First-principles data

Formula  Space group  System  Theory  Remark  Calculated band gap [eV]  experiment
TaNbAsP  Imm2, orthorhombic  (010) surface, film thickness 10.2 Å  DFT (LDA)  -  0.00  -
Al5PAs3Sb  Imm2  (010) surface, 6.1 Å film  HSEsol  doubtful: the cell's symmetry or starting geometry may have kept it from a lower structure  0.42  -
Si3GeSn2  P3m1, trigonal  (11-20) surface, 8.2 Å film with H-terminated surfaces  DFT (r2SCAN)  -  1.21  -
full-Heusler MnNi2Sb  -  (110) surface, film thickness 4.2 Å  WC  -  0.00  -
Ca2NCl  P-3m1  (11-20) surface, 3.6 Å film  HSE06@PBE  -  1.76  -
Zr4CAs4  I4/mmm, tetragonal  (100) surface, film thickness 9.3 Å  DFT-PBE  -  0.30  -
InBr3  C2/m  -  HSE06@PBE  -  3.61  -
GaAlO3  R-3, rhombohedral  (11-20) surface, film thickness 4.9 Å  HSE06@PBE  -  3.62  GaAlO3 (alloy, R-3c): band gap 6.45 eV (film, XPS energy-loss onset)
rock-salt magnesium monoxide  -  -  hybrid DFT (HSE06)  -  6.59  band gap 7.8 eV (direct)
InGaAl2N4  Cm  (010) surface, 6.5 Å film  PBE0@PBE  -  3.38  -
2H-aluminium nitride  -  (10-10) surface, film thickness 5.4 Å  PBE0@PBE  -  4.53  bulk AlN (wurtzite, P63mc): band gap 6.23 eV
ZrSeTe  P3m1, trigonal  two-dimensional crystal, 2 layers thick  optB88-vdW  -  0.00  -
RhSi  P21/c  -  PW91  -  0.00  -
zinc-blende GaP  F-43m  (110) surface, 11.5 Å film  DFT (r2SCAN)  -  1.38  bulk GaP (cubic, F-43m): band gap 2.26 eV (300 K)
monoclinic HfO2  P21/c  -  DFT (r2SCAN)  -  4.53  band gap 5.7 eV (monoclinic)
HgGeSe2  Pmn21  -  DFT (r2SCAN)  doubtful: the k-points may have missed a band edge, or a crossing of bands  0.53  -